Computed values

r2SCAN+SOC predicts that Zr_Hf in monoclinic HfGe₂ (C2/c, No. 15) (1 in 10) has an electronic density of states near the Fermi level (within about 0.4 eV) of 0.268 states/eV per atom. HSE12 predicts that As_N in tetragonal SnTiSc₂N (P4/mmm, No. 123) (1 in 6) has an electronic density of states near the Fermi level (within about 0.4 eV) of 0.530 states/eV per atom. r2SCAN+rVV10 predicts that tetragonal CdAl₇In₆Mg₂Sr₄ (P4̄2m, No. 111) (far pair) has an electronic density of states near the Fermi level (within about 0.4 eV) of 0.255 states/eV per atom. HSE06 hybrid DFT gives Pd_Ru⁰ in cubic PdRuV₆ (Pm3̄, No. 200) (32-atom cell) an electronic density of states near the Fermi level (within about 0.4 eV) of 0.671 states/eV per atom. HISS predicts that Ga_B in tetragonal In₂Ru₂LaB (P4/mmm, No. 123) (1 in 4) has an electronic density of states near the Fermi level (within about 0.4 eV) of 0.251 states/eV per atom. optB88-vdW predicts that Zr_Ti (site 3 of 4) in monoclinic Nb₃Ti₅CN₇ (Cm, No. 8) (1 in 10) has an electronic density of states near the Fermi level (within about 0.4 eV) of 0.400 states/eV per atom. optB86b-vdW gives CrZn8 (I4/mmm) an electronic density of states near the Fermi level (within about 0.4 eV) of 0.342 states/eV per atom, a spin polarization near the Fermi level of 1.86 % and a largest atomic spin magnetic moment of 3.051 μB. r2SCAN meta-GGA predicts that Co_Ni in cubic InNiLi₂ (F4̄3m, No. 216) (12.5% Co) has an electronic density of states near the Fermi level (within about 0.4 eV) of 0.441 states/eV per atom, a spin polarization near the Fermi level of -0.75 %, a net spin magnetisation per cell of 1.882 μB and a largest atomic spin magnetic moment of 1.828 μB. r2SCAN meta-GGA predicts that Pb_Ta in A15 SnTa₃ (1 in 24) has an electronic density of states near the Fermi level (within about 0.4 eV) of 0.695 states/eV per atom. BEEF-vdW gives Heusler AlCo₂Ta an electronic density of states near the Fermi level (within about 0.4 eV) of 0.412 states/eV per atom, a spin polarization near the Fermi level of 23.50 % and a largest atomic spin magnetic moment of 1.025 μB. When it is measured, the ordered moment is 0.75 μB (for Co). r2SCAN meta-GGA predicts that Bi_Sn in tetragonal SnTe₃ (P4/mmm, No. 123) (1 in 8) has an electronic density of states near the Fermi level (within about 0.4 eV) of 0.443 states/eV per atom. r2SCAN+rVV10 gives Fe_Al in L10 AlMn (1 in 16) an electronic density of states near the Fermi level (within about 0.4 eV) of 0.533 states/eV per atom, a spin polarization near the Fermi level of -40.24 % and a largest atomic spin magnetic moment of 2.909 μB. optB88-vdW predicts that Au_In⁰ (site 5 of 6) in triclinic Sn₃Au₅In₆Ag (P1, No. 1) (30-atom cell) has an electronic density of states near the Fermi level (within about 0.4 eV) of 0.355 states/eV per atom. LAK predicts that monoclinic Sn₄Si₃Ge₅ (Cm, No. 8) has an electronic density of states near the Fermi level (within about 0.4 eV) of 0.046 states/eV per atom. DFT-LDA predicts that Nb_Np in monoclinic NpSi₂ (C2/c, No. 15) (1 in 8) has an electronic density of states near the Fermi level (within about 0.4 eV) of 1.697 states/eV per atom, a spin polarization near the Fermi level of 9.49 %, a net spin magnetisation per cell of 3.769 μB and a largest atomic spin magnetic moment of 3.241 μB. GGA-PBEsol gives Sc_Ga⁰ in cubic Ga₂Sc₆O (Fm3̄m, No. 225) (36-atom cell) an electronic density of states near the Fermi level (within about 0.4 eV) of 0.941 states/eV per atom. GGA-PBEsol gives CaZnGe (P63/mmc) an electronic density of states near the Fermi level (within about 0.4 eV) of 0.227 states/eV per atom. GGA-PBEsol predicts that Vac_Si⁰ (site 2 of 2) in trigonal TiW₂Si₂C₅ (P3m1, No. 156) (40-atom cell) has an electronic density of states near the Fermi level (within about 0.4 eV) of 0.360 states/eV per atom. r2SCAN meta-GGA predicts that cubic PbMgBa₆O₂ (Fm3̄m, No. 225) has an electronic density of states near the Fermi level (within about 0.4 eV) of 0.662 states/eV per atom, a GH of 15.51 GPa, a Hill Young's modulus EH of 40.24 GPa, a νH of 0.297, a longitudinal wave velocity of the polycrystalline aggregate of 3.177 km/s and a polycrystalline shear wave velocity of 1.707 km/s. AM05 gives rhombohedral Bi₃In₄SbS₈ (R3̄m, No. 166) an electronic density of states near the Fermi level (within about 0.4 eV) of 0.163 states/eV per atom. DFT-LDA gives Sc_Al⁰ in trigonal Al₃AgSc₃Ge₂ (P31m, No. 157) (27-atom cell) an electronic density of states near the Fermi level (within about 0.4 eV) of 0.593 states/eV per atom. HSE06 hybrid DFT predicts that Sb_Y⁰ in tetragonal Sc₂Y₂CSb₂ (I4/mmm, No. 139) (35-atom cell) has an electronic density of states near the Fermi level (within about 0.4 eV) of 0.570 states/eV per atom. GGA-PBEsol gives Co substituting for Au in Nb3Au2 (I4/mmm) (1 in 10) an electronic density of states near the Fermi level (within about 0.4 eV) of 0.730 states/eV per atom. HSE06 hybrid DFT predicts that Au_Si (next to 6 Co and 3 Ti) in hexagonal CoTiSi (P6̄2m, No. 189) (1 in 9) has an electronic density of states near the Fermi level (within about 0.4 eV) of 0.349 states/eV per atom. HSE12s gives Pd substituting for Rh (next to 1 Co and 6 La) in La6Rh2CoPt (R3) (1 in 8) an electronic density of states near the Fermi level (within about 0.4 eV) of 0.619 states/eV per atom. r2SCAN meta-GGA predicts that Vac_Ni⁰ in cubic AuNi₄Yb (F4̄3m, No. 216) (24-atom cell) (remark: 4f moments left out) has an electronic density of states near the Fermi level (within about 0.4 eV) of 1.056 states/eV per atom, a spin polarization near the Fermi level of -57.32 % and a largest atomic spin magnetic moment of 0.590 μB. r2SCAN meta-GGA gives La_Sr in cubic AgRhCa₆Sr₂ (Fm3̄m, No. 225) (1 in 8) an electronic density of states near the Fermi level (within about 0.4 eV) of 0.797 states/eV per atom. HSE06 hybrid DFT predicts that Ba2La4As3N2 (I4/mmm) has an electronic density of states near the Fermi level (within about 0.4 eV) of 0.217 states/eV per atom. mBEEF gives rhombohedral ScYAsSe (R3m, No. 160) an electronic density of states near the Fermi level (within about 0.4 eV) of 0.459 states/eV per atom. r2SCAN meta-GGA predicts that a neutral Ru interstitial in SrCaRu2Ge2 (P4mm) (24-atom cell) has an electronic density of states near the Fermi level (within about 0.4 eV) of 0.462 states/eV per atom. OFR2 predicts that orthorhombic Ta₃HfSi₂ (Fmm2, No. 42) has an electronic density of states near the Fermi level (within about 0.4 eV) of 0.559 states/eV per atom. HSE06 hybrid DFT predicts that K substituting for Sr (13-fold site) in BaSr3Zn2 (P4mm) (1 in 12) has an electronic density of states near the Fermi level (within about 0.4 eV) of 0.820 states/eV per atom.